formula	space group	case	method	remark	result	measured
SrAg4AsSb	R3m	-	r2SCAN meta-GGA	-	density of states within about 0.4 eV of the Fermi level 0.117 states/eV per atom	-
Mo3 Nb1 S8	#187	neutral hydrogen interstitial, 36 atoms per supercell, pure elements as reference	optB88-vdW	doubtful: it includes the strain energy of another functional's geometry	formation energy 1.43 eV	-
Pt3Al	I4/mcm	Cd substituting for Al, 1 in 8	PET-OMat-S (machine-learned potential)	-	substitution energy 2.23 eV	-
Ge5Sn	I-4m2	(100) surface, 8.2 Å film, hydrogen-capped	GGA-PBEsol	-	distance between the film's outermost nuclei other than H 6.245 Å; shortest distance between two atoms other than H 2.442 Å	-
Nb1 Te4 W1	#8	sheet, 1 monolayer	DFT-LDA	doubtful: it includes the strain energy of another functional's geometry	formation energy -0.19 eV per atom	-
Mg4 N4 Zr1	#215	substitutional lithium on the magnesium site (site 2 of 2), substitution level 1/16	MACE-MPA-0 (machine-learned potential)	-	substitution energy -0.86 eV	-
Cd2Hg2Mg3ZnSe8	Cm	-	GGA-PBE	-	volume 28.0 Å³ per atom	-
orthorhombic CoTe2	Pnnm	(010) surface, 12.6 Å film	GGA-PBEsol	doubtful: it includes the strain energy of another functional's geometry	surface energy 0.54 J/m²	-
Br5 Cl5 Cs2 Sn4	#8	-	GGA-PBE	-	volume 35.9 Å³ per atom	-
hexagonal close-packed zinc(10-10) surface	-	d_slab = 9.1 Å	DFT-LDA	-	work function 4.57 eV	Zn (P63/mmc): work function = 4.24 eV (clean surface in vacuum)
AuSe	C2/m	(010) surface, 5.6 Å film	GGA-PBEsol	-	surface energy 0.85 J/m²	-
In2 S1 Se1	#160	sheet, 4-layer stack	DFT-LDA	doubtful	electron affinity 4.94 eV	-
Ga2 S1 Sb2 Se1 Te4	#44	-	GGA-PBEsol	-	computed band gap 0.00 eV	-
As2S3	P-1	-	PBE+D2	-	computed band gap 1.56 eV	As2S3 (amorphous): optical gap = 2.27 eV
ε-gallium(II) telluride	-	sheet, 1 monolayer	PBE+D3(BJ)	-	computed smallest direct gap 1.896 eV	GaTe (P63/mmc): smallest direct gap = 1.45 eV (film, optical transmission)
C3 Li1 N3 Na2 O3	#8	-	GGA-PBEsol	doubtful: it includes the strain energy of another functional's geometry	formation energy -0.97 eV per atom	-
Mg1 Zn1	-	(100) film, ~8 Å thick ({11-20} of the parent hexagonal lattice)	GGA-PBE	-	work function 3.49 eV	-
Ge1 Si11	#8	neutral missing silicon atom (site 9 of 11), 36-atom supercell	HSE03	-	largest spin moment on one atom 0.199 μB	-
cubic gallium(III) nitride	-	substitutional indium on the gallium site, substitution level 1/16	MACE-MPA-0 (machine-learned potential)	-	substitution energy 1.38 eV	-
B4 C4 La1 Y1	#83	-	GGA-PBE	-	density of states within about 0.4 eV of the Fermi level 0.184 states/eV per atom	-
cubic cesium trichlorostannate	#221	-	GGA-PBEsol	-	volume 33.7 Å³ per atom	volume = 33.35 Å³/atom (diffraction)
Cd1 Li1 Pt3 Zn3	#115	substitutional silver on the lithium site, substitution level 1/4	GGA-PBEsol	-	substitution energy 1.23 eV	-
hcp cobalt(0001) surface	-	d_slab = 9.9 Å	GGA-PBE	-	density of states within about 0.2 eV of the Fermi level 0.937 states/eV per atom; spin polarisation near the Fermi level -67.12 %; largest spin moment on one atom 1.766 μB	-
As1 In6 P3 Sb2(010) surface	#8	d_slab = 6.5 Å	GGA-PBEsol	-	ionization energy 5.02 eV	-